When the tungsten cobalt phosphide WCoP (Pnma, no. 62) is calculated with r2SCAN+rVV10, the enthalpy of formation is -0.4 eV per atom. We ran DD-r2SCANH with spin-orbit coupling on GeSiS3 (P21/c) and found that its difference between the lowest direct and fundamental band gaps (E_dir − Eg) in DD-r2SCANH is 0.15 eV. When the (0 2 1) face of Y₃Pd intermetallic (Pnma, no. 62) is calculated with DFT-r2SCAN, the surface formation energy is 1.1 J m-2. We ran RPBE against the same mixture relaxed again on K₂BeSiS₄ (P2/c, no. 13) (compare: mixture) and found that its RPBE reaction energy for formation from the competing phases is -5 meV/atom. We ran DFT-r2SCAN on Mg₅Pt₆Tl intermetallic (P4/mmm, no. 123) and found that its enthalpy of formation is -0.7 eV per atom. We ran r2SCAN+rVV10 on Na2Y2Hg3 (P4mm) and found that its shear elastic modulus is 16 GPa and its E-modulus is 41 GPa. We ran DFT-r2SCAN on La4O5Te (P-3m1) and found that its atomic volume is 19 Å3/atom. We ran HSE06+D3 on the strontium tin sulfide Sr₂SnS₃ (P-3m1, no. 164) and found that its calculated Eg^dir is 2.23 eV, its calculated Eg (with SOC) is 2.19 eV, its mass density is 4.23 g/cc and its energy relative to the most stable decomposition products is 69 meV/atom. When W₂PO₈F (C2, no. 5) is calculated with HSE06+D3, the calculated Eg^dir is 2.83 eV, the calculated Eg (with SOC) is 2.81 eV, the mass density is 5.43 g/cc and the energy relative to the most stable decomposition products is 15 meV/atom. We ran DFT-r2SCAN on the (0 0 1) face of titanium copper silicide Ti₃CuSi₃ (Cmcm, no. 63) and found that its surface formation energy is 2.0 J m-2. We ran DFT-HSE06 on Cs2CuSc3Se6 (P321) and found that its calculated Eg^dir is 2.62 eV. We ran DFT-r2SCAN on LaO(NO₃) (lanthanum oxynitrate) (Amm2, no. 38) and found that its calculated Eg^dir is 2.25 eV. When Mg₃C₄H₄I₆ (P-3, no. 147) is calculated with DFT-r2SCAN, the enthalpy of formation is -0.7 eV per atom. We ran DFT-r2SCAN on TiSi₂O₆ (C2/c, no. 15) and found that its atomic volume is 14 Å3/atom. When the uranium hafnium carbide UHfC₂ (R-3m, no. 166) is calculated with DFT-r2SCAN, the incompressibility is 164 GPa. When the lanthanum iridium carbide LaIrC₂ (P4₁, no. 76) is calculated with DFT-r2SCAN, the enthalpy of formation is -0.4 eV per atom. We ran DFT-r2SCAN on Li₂MgPtTi₂O₈ (P4₃2₁2, no. 96) and found that its shear elastic modulus is 61 GPa and its E-modulus is 155 GPa. We ran DFT-PBEsol on La3NdSi4O5N6 (P213) and found that its enthalpy of formation is -2.2 eV per atom. When HfZrO4 (P21/c) is calculated with DFT-r2SCAN, the shear elastic modulus is 104 GPa and the E-modulus is 269 GPa. When ordered SnSe₀.₅S₀.₅ (P2₁/m, no. 11) is calculated with DFT-HSE06, the calculated Eg^dir is 1.41 eV and the calculated Eg (with SOC) is 0.93 eV. When NdHoB₂N₄ (R32, no. 155) is calculated with TASK (remark: 4f levels left out), the calculated energy difference ΔEg between the smallest direct and fundamental band gaps in TASK is 0.13 eV. We ran DFT-r2SCAN on D019 Fe₃Sn and found that its total magnetic moment per atom is 2.0 Bohr magnetons per atom. Experimentally, it has a saturation moment per atom of 1.7 μB (single crystal, 2 K, SQUID magnetometry). When a neutral Zn vacancy in NiZn15Si16P32 (P2) is calculated with DFT-r2SCAN, the change in total supercell magnetisation on introducing a vacancy is 0.04 μ_B. We ran DFT-r2SCAN on the lutetium hafnium tantalum nitride LuHfTaN₄ (P2₁, no. 4) and found that its atomic volume is 12 Å3/atom.